{"compound": "Al2NP", "space_group": "P3m1", "system": "+6.75% shear strain between [0001] and [1-100]", "method": "PET-OMat-S (machine-learned potential)", "E_strain [meV per atom]": 10.37, "shear stress component [GPa]": 3.280}
{"compound": "ordered In0.5Ga0.5S0.5Se0.5", "space_group": "R3m", "system": "+1.5% uniaxial strain along [11-20]", "method": "MACE-MPA-0+D3(BJ) (machine-learned potential)", "E_strain [meV per atom]": 1.325, "uniaxial stress (+ tensile, − compressive) [GPa]": 1.073}
{"compound": "Mo2WS6", "space_group": "Cm", "system": "-1.5% uniaxial strain along [010]", "method": "GFN1-xTB (tight binding)", "V/N [Å³/atom]": 17.2}
{"compound": "WNbO5", "space_group": "Pmc21", "method": "DFT (PBE)", "enthalpy of formation [eV/atom]": -2.30}
{"compound": "ordered V3Si0.5Ge0.5", "space_group": "P-6m2", "method": "DFT (PBEsol)", "enthalpy of formation [eV/atom]": -0.28}
{"compound": "CdSnO2", "space_group": "P4/nmm", "system": "at 6 GPa", "method": "DFT (r2SCAN)", "V/N [Å³/atom]": 18.3}
{"compound": "ZnCu2Ni", "space_group": "P4/mmm", "system": "+2% biaxial strain in the (001) plane", "method": "DFT (PBE)", "density of electronic states g(E) within roughly 0.2 eV on either side of the Fermi level [states/eV per atom]": 0.285, "⟨vF⟩ [10⁵ m/s]": 6.457}
{"compound": "SnPbCs2Br6", "space_group": "Fm-3m", "system": "+1.6% uniaxial strain along [001]", "method": "DFT (r2SCAN)", "hole conductivity effective mass (directional harmonic mean) [m0]": 0.125, "E_strain [meV per atom]": 1.349, "uniaxial stress (+ tensile, − compressive) [GPa]": 0.702}
{"compound": "SbB3P4", "space_group": "R3m", "system": "at 3 GPa", "method": "GFN1-xTB (tight binding)", "V/N [Å³/atom]": 13.6}
{"compound": "Ba2RuNbO6", "space_group": "P4/mmm", "system": "+2% biaxial strain in the (001) plane", "method": "DFT (PBE)", "ε⊥ (normal to the (001) plane) [%]": -1.011}
{"compound": "VSn2Se6", "system": "free-standing 2D crystal", "method": "DFT (PBE)", "total magnetic moment per atom [μB/atom]": 0.11}
{"compound": "Na2H2PCl", "space_group": "Pm", "method": "PBE+D3(BJ)", "remark": "doubtful", "density of electronic states g(E) within roughly 0.2 eV on either side of the Fermi level [states/eV per atom]": 0.072}
{"compound": "Y2GeSiO7", "space_group": "Cm", "system": "+2% biaxial strain in the (001) plane, other dimensions held", "method": "DFT (PBEsol)", "E_strain [meV per atom]": 9.634, "average in-plane stress (tensile positive) [GPa]": 5.838}
{"compound": "Bi4Pt", "space_group": "P4/nbm", "system": "+5.4% shear strain between [110] and [001]", "method": "DFT (PBE)", "remark": "doubtful", "DOS(EF) [states/eV per atom]": 0.466}
{"compound": "BN", "space_group": "P-6m2", "method": "GFN1-xTB (tight binding)", "V/N [Å³/atom]": 9.3, "experiment": "BN (F-43m): volume = 5.91 Å³/atom (diffraction)"}
{"compound": "ZrCuSiAs-type MnLaAsO", "system": "at 4 GPa", "method": "hybrid DFT (HSE06)", "computed energy band gap [eV]": 1.71, "experiment": "MnLaAsO (P4/nmm) at ambient pressure: band gap = 1.0 eV (approximate)"}